| Crystal | Symmetry | experiment | Functional | Result |
|---|---|---|---|---|
| lutetium oxide chloride | P4/nmm | - | HSE | calculated smallest valence-to-conduction band separation at the same k-point 6.58 eV |
| Li2CaPd2O4 | C2/m | - | r²SCAN | cell volume per atom 12 Å³ per atom |
| AlO<sub>6</sub>RbSi<sub>2</sub> | Cc | - | r²SCAN | cell volume per atom 15 Å³ per atom |
| LiAl2 | I4/mmm | - | GGA-PBEsol | ρ(300 K) for 8 nm × 8 nm wire 11.5 micro-ohm cm |
| tellurium(IV) oxide | P2<sub>1</sub>/c | - | a calculation of effective masses (r2SCAN on HSE06's structure, without spin-orbit coupling) | smallest principal effective mass of holes 0.799 m_0; effective hole mass m<sub>h</sub>* along the direction of largest mass 3.062 m_0; VB1–VB2 splitting at the VBM 0.29 eV |
| ordered Hf<sub>0.5</sub>Ti<sub>0.5</sub>O<sub>2</sub> | I-4m2 | - | G0W0 from r2SCAN | smallest direct energy gap from single-shot GW with r²SCAN orbitals and eigenvalues 4.33 eV; minimum direct gap minus fundamental gap from G0W0 on top of r2SCAN 0.36 eV |
| rutile chromium(IV) oxide | - | highest zone-centre phonon = 682 cm⁻¹ (polarized Raman spectroscopy) | r2SCAN+U, harmonic | softest zone-centre optic mode frequency (r²SCAN+U, negative when imaginary) 154 cm⁻¹; highest Γ-point phonon frequency without LO-TO splitting (r2SCAN+U) 681 cm⁻¹; lowest vibrational frequency among modes that double the unit cell (r2SCAN with Hubbard U, negative for an unstable mode) 119 cm⁻¹; largest imaginary phonon frequency (r2SCAN+U, reported as negative, 0 if none) 0 cm⁻¹; maximum phonon frequency (r2SCAN+U) 683 cm⁻¹; average phonon frequency (r2SCAN+U) 420 cm⁻¹ |
| CaSb<sub>2</sub>Te<sub>4</sub> | R-3m | - | r2SCAN, of the electrons alone | Δn 0.905; refractive index n 4.146 |
| ClIN<sub>2</sub>Zr<sub>2</sub> | P2/m | - | HSE06 with spin-orbit coupling | difference between the direct and fundamental band gaps (HSE06+SOC) 0.88 eV; HSE06 energy gap without minus with spin-orbit interaction 0.11 eV |
| indium(II) telluride | R-3m | InTe (tetragonal, I4/mcm): hole mass = 0.26 m_e | r²SCAN | effective hole mass m<sub>h</sub>* along the direction of largest mass 1.14 m_0; m*<sub>DOS</sub>,h 0.51 m_0; VB1–VB2 splitting at the VBM 1.04 eV; minimum VB1–VB2 splitting over states near the VBM 0.95 eV; averaged effective mass of the heavier carrier type (electron or hole) 0.29 m_0 |
| F<sub>5</sub>KO<sub>8</sub>Ta<sub>4</sub> | C222<sub>1</sub> | - | r²SCAN | calculated band gap 4.3 eV |
| Al<sub>2</sub>CsIn<sub>3</sub>Te<sub>8</sub> | C2/m | - | r2SCAN+rVV10 | crystallographic density D<sub>x</sub> 5.41 g/cc; cohesive energy 3.17 eV per atom |
| zinc blende aluminum monophosphide | F-43m | electronic permittivity = 7.56 | r²SCAN | electronic dielectric constant 7.33; lowest optical phonon frequency ω<sub>opt</sub>(Γ) 439 cm⁻¹; frequency of the highest optical mode at the Γ point (LO–TO splitting included) 500 cm⁻¹; polar coupling factor 1/ε(∞) − 1/ε(0) 0.0312 |
| Al<sub>2</sub>BeS<sub>4</sub> | I-4 | - | HSE | calculated smallest valence-to-conduction band separation at the same k-point 3.92 eV |
| AgScTe<sub>2</sub> | R-3m | - | HSE | calculated smallest valence-to-conduction band separation at the same k-point 1.72 eV |
| γ-palladium dichloride | - | PdCl2 (orthorhombic, Pnnm): density = 4 g/cm³ (291 K) | HSE06+D3 | calculated smallest valence-to-conduction band separation at the same k-point 2.50 eV; crystallographic density D<sub>x</sub> 4.56 g/cc |